Calculated properties

rSCAN run on MnFeNi2 in Pmmm finished: magnetic moment per atom = 2.06 Bohr magnetons per atom
PBE+D3(BJ) run on Ga2TeSe in P-6m2, at 8 gigapascals finished: relative volume change = -14.92 %
SevenNet-0 (machine-learned potential) run on Ag2InN2I in I-4m2, +1.5% (001) biaxial strain, out-of-plane dimension fixed finished: strain energy Es = 5.195 meV atom⁻¹, average in-plane normal stress (+ tensile, − compressive) = 2.903 GPa
HSE06 hybrid DFT run on CdHgSTe in R3m, -1.5% biaxial strain in the (0001) plane finished: computed band gap = 0.00 eV
AM05 run on α-NaS in P-62m finished: average volume per atom = 23.0 Å3/atom; vs experiment: NaS (R-3m): volume 26.23 Å³/atom (diffraction)
DFT (PBEsol) run on CaSnPbCl6 in P312, -1.2% biaxial strain in the (0001) plane finished: average volume per atom = 29.0 Å3/atom
DFT (PBEsol) run on Ge6SeTe5 in Cm, +2% (001) biaxial strain, out-of-plane dimension fixed finished: effective mass of electrons = 0.24 m₀
DFT-LDA run on V3As2Se3 in P-62m (remark: not the ground state) finished: magnetic moment per atom = 0.37 Bohr magnetons per atom
HSE06@PBE run on Pb3HgS2Se2 in Cm finished: computed band gap = 0.93 eV
DFT (PBE) run on CrN in I4/mmm, applied [110]–[001] shear of +1.5% finished: maximum site-projected spin moment = 2.255 μ_B, strain energy Es = 0.671 meV atom⁻¹, τ_shear = 1.412 GPa; vs experiment: unstrained CrN (phase not stated): ordered moment 2.36 μB (for Cr, 4.2 K, low-temperature distorted phase, neutron diffraction)
DFT (PBEsol) run on HfZrSi2O8 in I-4m2, -2.4% [100] uniaxial strain finished: lattice parameter c = 6.020 Å, density ρ = 5.899 g/cm^3, mean NN distance = 1.701 Å, minimum first-shell distance around O = 1.627 Å, distance from oxygen to the furthest atom in its first coordination sphere = 1.630 Å, average Poisson strain = 0.472 %
DFT (PBEsol) run on Pt4P7Sb in R3 finished: effective mass of electrons = 0.21 m₀
DFT (PBE) run on WMoN2 in P63/mmc, -0.75% biaxial strain in the (0001) plane (remark: without LO-TO splitting) finished: highest Γ-point phonon frequency = 558 cm^-1
SevenNet-l3i5+D3(BJ) (machine-learned potential) run on Y6TaNbO14 in C2/m, +0.75% equibiaxial strain in (010) finished: average volume per atom = 13.5 Å3/atom
rigid-ion Morse (force field) run on SnGeO4 in Cmmm, +1.5% strain along [010], no Poisson relaxation finished: strain energy Es = 3.474 meV atom⁻¹, applied uniaxial stress (σ > 0 for tension) = 6.814 GPa
DFT (PBE) run on Mg5Zn3S8 in R3m finished: harmonic mean of the directional hole effective masses = 0.960 m₀
SevenNet-l3i5 (machine-learned potential) run on CsKSnF6 in P3m1 (remark: without LO-TO splitting) finished: highest Γ-point phonon frequency = 520 cm^-1
PBE0@PBE run on reidite (ZrSiO4) in I41/a, +1% biaxial strain in the (100) plane finished: computed smallest valence-to-conduction band gap at the same k-point = 7.207 eV
PET-MAD-S 1.6 (machine-learned potential) run on SrAg4CTe in R3m finished: softest optical mode frequency at q = 0 (negative if unstable) = -113.9 cm^-1
PBEsol+D3(BJ) run on In3Ga4AlS8 in P3m1 finished: computed smallest valence-to-conduction band gap at the same k-point = 1.136 eV
DFT-LDA run on SnGe3S4 in Pm, in the unit cell of SnGe3Se4 (remark: doubtful) finished: harmonic mean of the directional hole effective masses = 0.720 m₀
HSE06@PBE run on WSeTe in P63mc finished: computed smallest valence-to-conduction band gap at the same k-point = 1.850 eV
HSEsol run on PtTe2, sheet finished: CBM depth below vacuum = 4.02 eV
PBE+U run on Ba2CrSeO6 in Fm-3m finished: cell length a = 8.075 Å
MACE-MPA-0 (machine-learned potential) run on La2RuAlO6 in Fm-3m finished: isotropic shear modulus μ (Hill approximation) = 60.40 GPa, E_Hill = 164.0 GPa, C11 = 321.3 GPa, C12 = 127.4 GPa, C44 = 43.57 GPa, ν (Hill average) = 0.358
HSE06 hybrid DFT run on BaMgOSe in Pm finished: computed band gap = 2.85 eV
DFT (PBEsol) run on In2PSb in R3m, at 8 GPa finished: average volume per atom = 27.0 Å3/atom
DFT (PBE) run on SnPtS3Se in P3m1, -2.4% (0001) biaxial strain, out-of-plane dimension fixed finished: computed smallest valence-to-conduction band gap at the same k-point = 1.340 eV
DFT (PBEsol) run on LaYPt4Ga4 in P4mm, at 12 GPa (remark: doubtful) finished: DOS(EF) = 0.565 states/eV per atom
SCAN run on fcc Co finished: average volume per atom = 10.7 Å3/atom; vs experiment: volume 11.13 Å³/atom (diffraction)
PBE0 run on TiSiO4 in Cmmm finished: computed band gap = 3.41 eV
HSE06@PBE run on CdZn3Se3Te in Cm finished: computed band gap = 1.21 eV